Computed values

## AgCrS₂ in P6₃/mmc
DFT (r2SCAN) results
calculated volume deformation potential of the minimum direct band gap: 1.55 eV
slope of ln(magnetic moment) vs. ln(volume): 0.48
bulk modulus −V(∂P/∂V): 70.7 GPa

## Bi₃IrS₆ in P2₁/m
r²SCAN+rVV10 results
calculated volume deformation potential of the minimum direct band gap: 1.10 eV
bulk modulus −V(∂P/∂V): 38.3 GPa

## CuGa₂O₁₂Se₄ in P2₁/c
r²SCAN+rVV10 results
calculated volume deformation potential of the minimum direct band gap: 0.91 eV
slope of ln(magnetic moment) vs. ln(volume): 0.04
bulk modulus −V(∂P/∂V): 28.6 GPa

## Mn5Ti(PO4)6 in P1
r²SCAN+U results
calculated volume deformation potential of the minimum direct band gap: -0.05 eV
slope of ln(magnetic moment) vs. ln(volume): 0.19
bulk modulus −V(∂P/∂V): 128 GPa

## Li3BN2 in P21/c
DFT (r2SCAN) results
calculated volume deformation potential of the minimum direct band gap: -0.69 eV
bulk modulus −V(∂P/∂V): 63.9 GPa

## BaN₂Ti in P4/nmm
DFT (r2SCAN) results
calculated volume deformation potential of the minimum direct band gap: 0.94 eV
bulk modulus −V(∂P/∂V): 105 GPa

## F₁₂Fe₂Pb₃ in P1̄
r²SCAN+U results
calculated volume deformation potential of the minimum direct band gap: 1.31 eV
slope of ln(magnetic moment) vs. ln(volume): 0.00
bulk modulus −V(∂P/∂V): 40.5 GPa

## SrBi2B4O10 in P-1
DFT (r2SCAN) results
calculated volume deformation potential of the minimum direct band gap: -0.09 eV
bulk modulus −V(∂P/∂V): 52.3 GPa

## AgSbS2 in Pnma
DFT (r2SCAN) results
calculated volume deformation potential of the minimum direct band gap: -2.72 eV

## AlGeSe in R3̄m
r²SCAN+rVV10 results
calculated volume deformation potential of the minimum direct band gap: -2.31 eV
bulk modulus −V(∂P/∂V): 32.7 GPa

## wurtzite Ge₀.₅Si₀.₅
DFT (r2SCAN) results
calculated volume deformation potential of the minimum direct band gap: -3.14 eV
bulk modulus −V(∂P/∂V): 84.3 GPa

## Al₄As₄CdSe in R3m
DFT (r2SCAN) results
calculated volume deformation potential of the minimum direct band gap: -6.40 eV
bulk modulus −V(∂P/∂V): 70.5 GPa

## Cs₂S₄Zn₃ in Ibam
r²SCAN+rVV10 results
calculated volume deformation potential of the minimum direct band gap: -3.81 eV
bulk modulus −V(∂P/∂V): 35.5 GPa

## CsTmZnTe3 in Cmcm
r²SCAN+rVV10 results
remark: 4f levels left out
calculated volume deformation potential of the minimum direct band gap: 0.94 eV
bulk modulus −V(∂P/∂V): 22.4 GPa

## Ba2W3O10 in C2/m
r²SCAN+U results
calculated volume deformation potential of the minimum direct band gap: 0.75 eV
slope of ln(magnetic moment) vs. ln(volume): 0.16
bulk modulus −V(∂P/∂V): 121 GPa

## Cr₂O₁₆P₅ in P2/c
r²SCAN+U results
calculated volume deformation potential of the minimum direct band gap: 0.43 eV
slope of ln(magnetic moment) vs. ln(volume): 0.10
bulk modulus −V(∂P/∂V): 45.2 GPa

## BaCl₅La in C2/c
r²SCAN+rVV10 results
calculated volume deformation potential of the minimum direct band gap: -1.75 eV
bulk modulus −V(∂P/∂V): 40.5 GPa

## Cs2Pd3Se4 in Fmmm
r²SCAN+rVV10 results
calculated volume deformation potential of the minimum direct band gap: 1.72 eV
bulk modulus −V(∂P/∂V): 22.5 GPa

## BaFe₂Nb₂O₂₄P₆ in R3
r²SCAN+U results
calculated volume deformation potential of the minimum direct band gap: -0.55 eV
slope of ln(magnetic moment) vs. ln(volume): -0.02
bulk modulus −V(∂P/∂V): 55.8 GPa

## O₁₁Se₂Ta₂ in R3̄m
r²SCAN+rVV10 results
calculated volume deformation potential of the minimum direct band gap: -0.45 eV
bulk modulus −V(∂P/∂V): 51.1 GPa

## Na2Fe3Cl8 in R-3
r²SCAN+U results
calculated volume deformation potential of the minimum direct band gap: 0.57 eV
slope of ln(magnetic moment) vs. ln(volume): 0.00
bulk modulus −V(∂P/∂V): 28.1 GPa

## NiO₄W in C2/m
r²SCAN+U results
calculated volume deformation potential of the minimum direct band gap: 0.77 eV
slope of ln(magnetic moment) vs. ln(volume): -0.03
bulk modulus −V(∂P/∂V): 146 GPa
measured: NiO4W (monoclinic wolframite, P2/c): bulk modulus = 137 GPa (powder, high-pressure synchrotron XRD)

## CuO₃Ta in R3̄
DFT (r2SCAN) results
calculated volume deformation potential of the minimum direct band gap: 1.30 eV
bulk modulus −V(∂P/∂V): 86.2 GPa

## MoS₆W₂ in P6̄m2
r²SCAN+rVV10 results
calculated volume deformation potential of the minimum direct band gap: -1.00 eV
bulk modulus −V(∂P/∂V): 36.4 GPa

## As₂Cs₂Sn in Ibam
r²SCAN+rVV10 results
calculated volume deformation potential of the minimum direct band gap: -3.98 eV
bulk modulus −V(∂P/∂V): 19.4 GPa

## AsGe₃P₂ in C2/m
r²SCAN+rVV10 results
calculated volume deformation potential of the minimum direct band gap: 5.31 eV
bulk modulus −V(∂P/∂V): 20.3 GPa

## CrMgO₇P₂ in P1̄
r²SCAN+U results
calculated volume deformation potential of the minimum direct band gap: 2.88 eV
slope of ln(magnetic moment) vs. ln(volume): 0.03
bulk modulus −V(∂P/∂V): 49.4 GPa

## O₁₂P₂SeTi₂ in Cc
DFT (r2SCAN) results
calculated volume deformation potential of the minimum direct band gap: -0.45 eV
bulk modulus −V(∂P/∂V): 51.3 GPa

## CoC4N6 in Pnnm
DFT (r2SCAN) results
calculated volume deformation potential of the minimum direct band gap: -0.57 eV
slope of ln(magnetic moment) vs. ln(volume): 0.02
bulk modulus −V(∂P/∂V): 8.4 GPa

## La₅MgO₁₆Re₃ in P1̄
DFT (r2SCAN) results
calculated volume deformation potential of the minimum direct band gap: 1.04 eV
slope of ln(magnetic moment) vs. ln(volume): 0.27
bulk modulus −V(∂P/∂V): 147 GPa

## ordered Rb₀.₅Na₀.₅ZnP in P3̄m1
DFT (r2SCAN) results
calculated volume deformation potential of the minimum direct band gap: -4.17 eV
bulk modulus −V(∂P/∂V): 36.8 GPa

## Bi₂Ca₂SeSr₂ in I4/mmm
r²SCAN+rVV10 results
calculated volume deformation potential of the minimum direct band gap: -3.04 eV
bulk modulus −V(∂P/∂V): 36.5 GPa